Simulation summary

[PBE+D3(BJ)] Ga2SeS in P63mc, +1.5% biaxial strain in the (0001) plane, other dimensions held: calculated direct gap E_g,dir = 0.929 eV
[GGA-PBE] SnZnTe2 in I4/mcm: ΔE_f = 0.07 eV/atom
[r2SCAN+SOC] Pb2CuCdO4 in P4/mmm, at 3 GPa: density of states within about 0.2 eV of the Fermi energy = 0.103 states/eV per atom
[GGA-PBE] AgInTe2 in P-4m2, at 1.5 GPa: ΔV/V_0 = -3.562 %
[GGA-PBE] ZrGe3O8 in Cmmm: volume per atom = 10.9 Å³/atom
[vdW-DF-cx] B4N3Sb in Pmm2: calculated band-gap energy = 0.00 eV
[r2SCAN+rVV10] δ-HfN: c44 = 127.8 GPa, ν_VRH = 0.259, polycrystalline longitudinal elastic wave velocity v_l = 6.123 km/s, v_t (polycrystal) = 3.494 km/s, elastic-constant Debye temperature T_D = 513.3 K [experiment: C44 150 GPa (295 K, neutron scattering), Poisson's ratio 0.28 (sound velocity), Debye temperature 291 K (NaCl type, 298 K, diffraction, X-ray Debye-Waller factors)]
[LDA] WMoO6, sheet, +2.4% biaxial strain in its plane: direction-averaged hole mass m_h (harmonic mean) = 1.255 mₑ
[SevenNet-l3i5 (machine-learned potential)] trigonal K3NaCr2O8, -1% uniaxial strain along [0001]: strain-induced change in total energy = 0.298 meV per atom, σ (uniaxial, tension positive) = -0.579 GPa
[LDA] γ-CuI in F-43m: volume per atom = 26.0 Å³/atom [experiment: volume 27.74 Å³/atom (diffraction)]
[r²SCAN] cubic YOF in F-43m: mass per unit volume = 5.277 g/cc, mean distance to the closest neighbouring atom = 2.331 angstrom, lattice constant a = 5.383 angstrom, minimum nearest-neighbour distance for Y = 2.331 angstrom [experiment: YOF (rhombohedral, R-3m): density 5.23 g/cm³ (powder, X-ray density, X-ray diffraction)]
[WC] MnFe2Co in Pmmm, -2.25% uniaxial strain along [100], other dimensions held: calculated band-gap energy = 0.00 eV
[r²SCAN] BaNi3Mn4O12 in R-3: maximum site-projected spin moment = 3.760 μB
[MACE-MPA-0 (machine-learned potential)] Ag2TaNbO6 in R3: volume per atom = 12.7 Å³/atom
[GGA-PBE] ZrO2 in Pbcn: effective mass of electrons = 1.43 mₑ
[PBE+D3(BJ)] Ga3PAs2 in Cm, -1.2% uniaxial strain along [001]: direction-averaged hole mass m_h (harmonic mean) = 0.145 mₑ, strain-induced change in total energy = 0.983 meV per atom, σ (uniaxial, tension positive) = -1.145 GPa